FeIr3 (R-3m) by TM → net magnetic moment μ 0.81 Bohr magnetons per atom
Sn2TiS6 (C2/m) by r2SCAN+rVV10 → bulk modulus K 36 GPa
PdAg3 (P63/mmc) by r²SCAN → formation energy per atom -0.07 eV/atom
rhombohedral tungsten disulphide by HSE06+D3 → calculated band-gap energy 1.72 eV; vs expt.: optical gap = 2.07 eV (3R)
hexagonal SrCd5 (P6/mmm, No. 191) by r²SCAN (remark: without LO-TO splitting) → maximum zone-center phonon frequency (no LO-TO splitting) 133 1/cm
orthorhombic Ni3RhAl6 (Amm2, No. 38) by DFT-LDA → average DOS within approximately ±0.4 eV of the Fermi level 0.350 states/eV per atom
trigonal CsRbTeF6 (P3, No. 143) by OFR2 → V/N 18.2 A^3/atom
rhombohedral YAgOSe (R-3m, No. 166) by r²SCAN → hole eff. mass (directional harmonic avg.) 0.958 mₑ
rhombohedral MgZn4S3Se2 (R3m, No. 160) by GGA-PBEsol → lowest zone-center optical phonon frequency (negative if imaginary) 38.35 1/cm, relative permittivity ε_r (electronic contribution, averaged over directions) 6.111, polarization-averaged long-wavelength refractive index 2.472
rhombohedral K3TaSeTe3 (R3m, No. 160) by GGA-PBEsol (remark: without LO-TO splitting) → maximum zone-center phonon frequency (no LO-TO splitting) 278 1/cm
BaIn2 (P6/mmm) by GGA-PBEsol → V/N 34.5 A^3/atom
Ga3BP4 (P-4m2), +2.25% biaxial strain in the (001) plane, other dimensions held by GW (G0W0@HSE06) → calculated band-gap energy 1.70 eV
orthorhombic Ti2CSi (Imm2, No. 44) by vdW-DF2 (remark: doubtful: the cells may differ in a second way, such as a distortion that only some of them made, so their differences needn't come from the stated change) → average DOS within approximately ±0.2 eV of the Fermi level 0.985 states/eV per atom, mean Fermi velocity ⟨v_F⟩ 1.878 10⁵ m/s
tetragonal KRb2TeF (P4/mmm, No. 123) by DFT-LDA → electron band mass 0.24 mₑ
Pb2MgSn2S5 (R-3m) by r²SCAN (remark: without LO-TO splitting) → maximum zone-center phonon frequency (no LO-TO splitting) 279 1/cm
triclinic ZnCdAl2Br8 (P1, No. 1) by optB88-vdW (remark: doubtful) → hole eff. mass (directional harmonic avg.) 2.353 mₑ
B19 TiPd by GGA-PBEsol (remark: without LO-TO splitting) → maximum zone-center phonon frequency (no LO-TO splitting) 248 1/cm
tetragonal SrTiO3 (I4/mcm), +2% uniaxial strain along [100] by GGA-PBEsol → lowest zone-center optical phonon frequency (negative if imaginary) -135.3 1/cm, relative permittivity ε_r (electronic contribution, averaged over directions) 6.343, polarization-averaged long-wavelength refractive index 2.519; vs expt.: unstrained SrTiO3 (Pm-3m): electronic permittivity = 6.1 (refractive index squared); unstrained SrTiO3 (cubic, Pm-3m): refractive index = 2.38 (at 656.3 nm)
monoclinic NaSbO2 (sodium metaantimonite) (C2/c, No. 15) by r²SCAN → formation energy per atom -1.68 eV/atom
Si7C (Pm) by optB88-vdW → average DOS within approximately ±0.2 eV of the Fermi level 0.060 states/eV per atom
cubic Y3LuAl4 (Im-3m, No. 229) by r2SCAN+SOC → average DOS within approximately ±0.4 eV of the Fermi level 0.392 states/eV per atom, E_mix (ref. YAl and LuAl, both Pm-3m) 7.348 meV/atom
MgSnO2 (I4mm), +1% biaxial strain in the (100) plane by DFT-LDA → energy relative to the unstrained structure 0.447 meV/atom, average in-plane stress (tensile positive) 0.530 GPa
GeSbAs2 (Cm) by HISS → average DOS within approximately ±0.2 eV of the Fermi level 0.307 states/eV per atom, mean Fermi velocity ⟨v_F⟩ 9.902 10⁵ m/s
trigonal BaZn2MgSi2O8 (P-3, No. 147) by GGA-PBEsol → bulk modulus K 122 GPa
VCuAs (P4/nmm) by r²SCAN → average DOS within approximately ±0.4 eV of the Fermi level 0.554 states/eV per atom
cubic GaAl3N4 (P-43m, No. 215), at 5 GPa by HSE → calculated lowest direct bandgap 4.685 eV; vs expt.: Al0.75Ga0.25N (alloy, wurtzite, P63mc): band gap = 5.25 eV (film, 300 K, deep-UV photoluminescence)
tetragonal LaAu5 (P4/mmm, No. 123) by vdW-DF → calculated band-gap energy 0.00 eV
tetragonal Pt4BP (P4/mmm, No. 123) by DFT-LDA → V/N 13.9 A^3/atom
orthorhombic Y3Ag2AuCu3In3 (Imm2, No. 44) by SOGGA → average DOS within approximately ±0.4 eV of the Fermi level 0.368 states/eV per atom, E_mix (ref. YAgCuIn and YAuCuIn, both F-43m) -0.247 meV/atom
monoclinic Sn2TeSe5S (Cm, No. 8) by MS0 (remark: doubtful: it includes the strain energy of another functional's geometry) → E_mix (ref. Sn2TeS6 and Sn2TeSe6, both P-31m) 1.393 meV/atom
trigonal Mo3S2Se4 (P-3m1, No. 164) by vdW-DF2 → average DOS within approximately ±0.2 eV of the Fermi level 0.645 states/eV per atom
rhombohedral InGa5B2N8 (R3m, No. 160) by GGA-PBEsol → V/N 10.5 A^3/atom